{"formula": "tetragonal Ti2Fe4SnSi", "sg": "P4/mmm", "xc": "r2SCAN", "density [g cm⁻³]": 7.84, "ΔE vs. competing phases [meV atom⁻¹]": 106, "E_coh [eV per atom]": 4.75}
{"formula": "hexagonal Cs2Ba", "sg": "P6_3/mmc", "xc": "r²SCAN+rVV10", "density [g cm⁻³]": 2.53, "ΔE vs. competing phases [meV atom⁻¹]": 78, "E_coh [eV per atom]": 1.18, "electronic density of states at the Fermi level N(EF) [per eV per atom]": 0.79}
{"formula": "D88 Zr5Si3", "case": "(10-12) surface", "xc": "r2SCAN", "γ_surf [J m⁻²]": 1.88}
{"formula": "NaBa3CuTe4", "sg": "R3m", "xc": "r2SCAN", "enthalpy of formation [eV per atom]": -1.56}
{"formula": "triclinic Na2ZnB2O5", "sg": "P-1", "xc": "r2SCAN", "volume per atom [Å3/atom]": 12.0}
{"formula": "monoclinic Co5MnAu6O12", "sg": "C2/m", "case": "(10-10) surface", "xc": "r2SCAN", "γ_surf [J m⁻²]": 1.24}
{"formula": "cubic Rb2TlSbO3", "sg": "P2_13", "xc": "r2SCAN", "volume per atom [Å3/atom]": 23.8}
{"formula": "KSrCaNF2", "sg": "P-3m1", "xc": "r2SCAN", "volume per atom [Å3/atom]": 17.5}
{"formula": "β-Ta", "sg": "P42/mnm", "xc": "the RPA on formation and cohesion (on r²SCAN's orbitals)", "RPA energy of formation ΔEf [eV per atom]": 0.03, "cohesive energy E_coh from ACFDT-RPA [eV per atom]": 8.05, "experimental value": "Ta (Im-3m): cohesive energy = 8.02 eV per atom (sublimation energy)"}
{"formula": "Hg3GaF6", "sg": "R-3m", "xc": "HSE06", "calculated Eg [eV]": 2.57}
{"formula": "2H-WS2", "sg": "P63/mmc", "xc": "an optimally tuned hybrid (PBE-based)", "tuned short-range exact-exchange mixing parameter [%]": 8.0, "position variance ⟨r²⟩ − ⟨r⟩² of the tuning Wannier function [Å²]": 4.07}
{"formula": "monoclinic Co8Ge7B", "sg": "Pm", "xc": "r2SCAN", "volume per atom [Å3/atom]": 12.6}
{"formula": "cubic LiFeO2 (lithium iron(III) oxide)", "sg": "Fd-3m", "xc": "HSE06", "calculated minimum direct energy gap [eV]": 2.81, "density [g cm⁻³]": 4.34, "ΔE vs. competing phases [meV atom⁻¹]": 35, "experimental value": "LiFeO2 (cubic, Fm-3m): density = 4.368 g/cm³ (single crystal)"}
{"formula": "CsCdIn2As3", "sg": "P42/mmc", "xc": "r2SCAN", "enthalpy of formation [eV per atom]": -0.47}
{"formula": "trigonal Rb2KRh2I9", "sg": "P-3m1", "xc": "vdW-DF-cx", "net magnetic moment μ [μB/atom]": 0.00}
{"formula": "cubic CoNi2Zn", "sg": "Fm-3m", "xc": "r2SCAN", "compression modulus [GPa]": 186}
{"formula": "monoclinic TiAl2", "sg": "C2/m", "xc": "r2SCAN", "volume per atom [Å3/atom]": 15.8, "experimental value": "TiAl2 (Cmmm): volume = 16.09 Å³/atom (diffraction)"}
{"formula": "orthorhombic Tl2HfO3", "sg": "Cmc2_1", "xc": "r2SCAN", "net magnetic moment μ [μB/atom]": 0.00}
{"formula": "hexagonal La2Tl", "sg": "P-6m2", "xc": "r2SCAN", "density [g cm⁻³]": 8.05, "ΔE vs. competing phases [meV atom⁻¹]": 6, "E_coh [eV per atom]": 3.74, "electronic density of states at the Fermi level N(EF) [per eV per atom]": 0.58}
{"formula": "orthorhombic CaGe", "sg": "Cmcm", "xc": "r2SCAN", "density [g cm⁻³]": 3.80, "ΔE vs. competing phases [meV atom⁻¹]": 18, "E_coh [eV per atom]": 3.73, "electronic density of states at the Fermi level N(EF) [per eV per atom]": 0.39}
{"formula": "RbCuS2", "sg": "Cmcm", "xc": "r2SCAN", "volume per atom [Å3/atom]": 32.0}
{"formula": "cubic B8SbAs7", "sg": "F-43m", "xc": "r2SCAN", "volume per atom [Å3/atom]": 14.2}
{"formula": "monoclinic Sc5Ir2O12", "sg": "C2/m", "xc": "r2SCAN", "density [g cm⁻³]": 6.19, "E_coh [eV per atom]": 6.34, "electronic density of states at the Fermi level N(EF) [per eV per atom]": 0.221}
{"formula": "trigonal MgPdWO6", "sg": "P312", "xc": "a fit to the RPA's screening (on r²SCAN's bands)", "inverse range of the dielectric screening [Å⁻¹]": 1.40}